With PET-OMat-S (machine-learned potential), we obtain for tetragonal Ba2MnZn2P2O2 (I4/mmm, #139) (in the Ba2MnZn2As2O2 lattice) a lowest zone-center optical phonon frequency (negative if imaginary) of 53.91 cm⁻¹.
With DFT-PBEsol, we obtain for Cd2SnSiP4 (I-4) a Debye temperature from elastic wave velocities of 323.5 K.
Calculations on cubic dipalladium silicide (Fm-3m, #225) with MACE-MPA-0 (machine-learned potential) (remark: without LO-TO splitting) yield a highest-frequency Γ mode without LO–TO splitting of 293 cm⁻¹.
Calculations on orthorhombic BaBiSe3 (Imma, #74) with DFT-r2SCAN yield an average volume per atom of 32.1 Å3/atom. Measurements on BaBiSe3 (P212121) find a volume of 30.14 Å³/atom (diffraction).
Calculations on cubic TiMn2Ga (Fm-3m, #225) ((001) biaxial strain, ε = -1.2%) with MGGAC (remark: doubtful) yield a net magnetic moment μ of 1.26 μB/atom.
With DFT (LDA), we obtain for triclinic CaMgTl2BrCl5 (P1, #1) (under an applied pressure of 2 GPa) an average volume per atom of 24.3 Å3/atom.
With DFT-r2SCAN, we obtain for tetragonal Hf2MoRu (P4/mmm, #123) an E_f of -0.42 eV/atom.
Calculations on ScInTe2 (R-3m) with PET-OMAD-S (machine-learned potential) (remark: without LO-TO splitting) yield a highest-frequency Γ mode without LO–TO splitting of 248 cm⁻¹.